Simulation summary

[PBE+D2] MnI2, sheet (remark: not the ground state): ionization potential = 5.28 eV
[DFT-PBEsol] Al1 In3 N7 Sc3 (space group #8), +1% (001) biaxial strain: average volume per atom = 11.5 A^3/atom
[DFT (r2SCAN)] Ag1 K2 S4 Ta1 (space group #70): volumetric mass density = 3.663 g cm⁻³, ⟨d_NN⟩ = 2.588 Å, unit cell dimension a = 5.943 Å, unit cell dimension b = 13.30 Å, lattice parameter c = 22.73 Å, ⟨d_NN⟩ (K site, 8-fold coordination) = 3.497 Å [measured: a = 5.929, b = 13.197, c = 22.645 Å (diffraction, on the paper's own axes)]
[GFN1-xTB (tight binding)] Nb4S3Se5 (space group P3m1), -1.5% biaxial strain in the (0001) plane (remark: doubtful: the average over energy may be far from the value at the Fermi level itself, and can even change the other way): electronic density of states near the Fermi level (within about 0.4 eV) = 1.035 states/eV per atom